Within DFT-r2SCAN, LuMn4Si2 (space group Cmmm) is found to have a volume of 15 Å³ per atom.

UVO5 (space group #17) was studied in r2SCAN+rVV10, where its volume equals 13 Å³ per atom. Measurements on UVO5 (Pbcm) find a volume of 13.12 Å³/atom (diffraction).